HfCu2In (Fm-3m): calculated and measured properties

Lattice constant a
- calculated, DFT (PBEsol): 6.311 Å
- calculated, r2SCAN meta-GGA: 6.349 Å
- measured: 6.351 Å (single crystal, single-crystal X-ray diffraction)